First-principles data

Na6SbBi in P-6m2, No. 187
functional: HSE06+D3(BJ)
calculated E_gap: 0.47 eV

Bi2TaSbO8 in Cm, No. 8, (010) plane strained biaxially by -0.75%
functional: GGA-PBEsol
remark: doubtful
hole eff. mass (directional harmonic avg.): 1.620 mₑ

Hf2TiCrN4 in P2/m, No. 10, under biaxial strain of +3% in the (100) plane, other dimensions fixed
functional: GGA-PBE
net magnetization: 0.18 Bohr magnetons per atom

ordered WSe1.75Te0.25 in P3m1, No. 156, (0001) plane strained biaxially by +2%
functional: PBE0@PBE
calculated smallest direct gap: 2.161 eV

Ni3TeO6 (nickel orthotellurate) in R3, No. 146, magnetic ordering: ferromagnetic
functional: GGA-PBEsol
formation energy per atom: -0.82 eV per atom
measured: Ni3TeO6 (R3): formation enthalpy -1265 kJ/mol (powder, 298 K, transpiration vapour pressure)

SnSiO4 in F-43m
functional: rigid-ion Morse (force field)
mean atomic volume: 22.5 Å3/atom

K2NaNb3S9 in P3m1
functional: rSCAN
calculated smallest direct gap: 0.788 eV

Pb6Se5Te in P-6m2, No. 187
functional: GGA-PBEsol
remark: without LO-TO splitting
highest-frequency Γ mode without LO–TO splitting: 148 1/cm